1. Ca₂FeO₃Cl in P4/nmm, two-dimensional crystal, number of layers: 2: PBE+D3(BJ) magnetic moment 0.60 μB/atom
2. HfZrCO in R3m: MACE-MPA-0 (machine-learned potential) formation energy per atom -1.86 eV/atom
3. ZrPtSi₂ in Pmn2₁, V_Pt⁰ center, 32-atom supercell: DFT-PBEsol average nearest-neighbor outward relaxation at the defect site -0.043 Å, largest displacement magnitude among host-lattice atoms 0.121 Å
4. TaWMo₂S₈ in P3m1: DFT (LDA) N(E) within ~0.4 eV of EF 0.179 states/eV per atom
5. HfO₂, (001)-oriented film, thickness: approx. 10 Å: DFT (LDA) electron affinity χ 2.81 eV
6. InSb, (100)-oriented film, thickness of about 8 Å, with substitution of the outermost Sb by P: DFT-PBE calculated VBM–CBM gap 0.00 eV
7. β-FeB in Pnma, (001) surface, film thickness 4.0 Å: SevenNet-0 (machine-learned potential) γ_surf 2.61 J/m²
8. Y2ScInN4 in C2/m: PET-OMat-S (machine-learned potential) bulk elastic modulus 161 GPa
9. LaScTaNbO₈ in I4̄: rSCAN (remark: doubtful: the cell and its end members may not have kept one structure) mixing energy relative to LaScTa₂O₈ and LaScNb₂O₈ in the I4̄ structure -1.223 meV per atom
10. α-cristobalite SiO₂ in P4₃2₁2, (001) surface, film thickness 5.3 Å: DFT-PBEsol mean distance to the closest neighbouring atom 1.572 Å, slab thickness between the outermost nuclei 3.543 Å, minimum distance between any two atoms 1.528 Å
11. Y₃Pd₄ in R3̄, Ag_Pd center (site 2 of 3), substituted fraction x = 1/16: DFT-PBEsol N(E) within ~0.4 eV of EF 0.553 states/eV per atom
12. MnFeAl₂F₁₀ in C2/m: DFT-PBE average distance from Al to its 6 nearest neighbors 1.822 Å
13. CdZnSe2 in P3m1, (11-20) surface, 6.2 Å film: DFT (r2SCAN) mean distance to the closest neighbouring atom 2.460 Å, slab thickness between the outermost nuclei 4.644 Å, minimum distance between any two atoms 2.377 Å
14. Ru2IrCo in I4/mmm, (100) surface, 5.6 Å film: DFT (LDA) (remark: doubtful: it includes the strain energy of another functional's geometry) γ_surf 3.73 J/m²
15. LiScCoH₅ in P4/nmm, Hf_Sc center, substituted fraction x = 1/4: PBE0 calculated maximum bandgap in the neighbourhood of the Fermi energy 0.742 eV, calculated HOMO-LUMO gap 0.000 eV
16. HfWO₄ in Pmmm, (010) surface, film thickness 10.3 Å: WC N(E) within ~0.2 eV of EF 0.663 states/eV per atom
17. Zn₃SiO₅ in P4/nmm: SevenNet-l3i5 (machine-learned potential) formation energy per atom -1.80 eV/atom
18. Ga₂AlBN₂P₂ in Pm: WC (remark: doubtful: it includes the strain energy of another functional's geometry) mixing energy relative to GaAlNP and GaBNP in the Pmn21 structure 64.84 meV per atom
19. 3R-AgNiO₂ in R3̄m, Ag_Ni⁰ center, 28-atom supercell: DFT-PBE average nearest-neighbor outward relaxation at the defect site 0.221 Å, largest displacement magnitude among host-lattice atoms 0.233 Å
20. Sb₂S₃ in R3̄m: PBE+D3(BJ) a-axis lattice constant 3.880 Å, c 27.16 Å
21. Ga₂S₃ in R3̄, (112̄0) surface, film thickness 6.2 Å: DFT-PBEsol (remark: doubtful: the cells may differ in a second way, such as a distortion that only some of them made, so their differences needn't come from the stated change) electron affinity χ 3.90 eV
22. B19 Mg₀.₅Cd₀.₅, (110) surface, film thickness 4.1 Å: DFT-PBE mean distance to the closest neighbouring atom 2.997 Å, slab thickness between the outermost nuclei 3.185 Å, minimum distance between any two atoms 2.990 Å
23. TiNbN₂ in I4₁/amd, (001) surface, film thickness 4.3 Å: DFT (r2SCAN) mean distance to the closest neighbouring atom 2.134 Å, slab thickness between the outermost nuclei 2.416 Å, minimum distance between any two atoms 2.119 Å
24. NiZnS₄ in P2₁/c: MACE-MPA-0 (machine-learned potential) average volume per atom 16.4 Å3/atom
25. IrCoSi2 in Pmc21, (010) surface, 12.4 Å film: DFT-PBE vacuum work function 4.70 eV
26. Sr₃ZrTi₂O₉ in Cmmm: DFT (LDA) orientationally averaged effective hole mass (harmonic average) 1.274 mₑ
27. C in R-3, (10-11) surface, 13.4 Å film, hydrogen-capped: PET-MAD-S 1.6 (machine-learned potential) γ (relative to bulk and molecular H₂) -1.671 J/m²
28. W₃Ge₂Si₄ in Fmm2, V_W⁰ center (next to 2 Ge and 8 Si), 27-atom supercell: DFT-PBE N(E) within ~0.4 eV of EF 0.188 states/eV per atom
29. orthorhombic Bi₂Se₃, (100) surface, film thickness 11.7 Å: PBE+D3(BJ) calculated minimum vertical band gap 1.074 eV [measured: bulk Bi2Se3 (rhombohedral alpha, R-3m): band gap 0.35 eV]
30. ordered Sn₀.₇₅Si₀.₂₅ in P3m1, (112̄0) surface, 6.6 Å layer with hydrogen surface passivation: DFT-PBEsol electron affinity χ 3.36 eV
31. CaN₂ in I4/mmm, C_N center, doped with 10% carbon: DFT (r2SCAN) N(E) within ~0.4 eV of EF 0.421 states/eV per atom
32. RuCo₅Ni in Cm, (010) surface, film thickness 3.8 Å: DFT-PBE vacuum work function 4.40 eV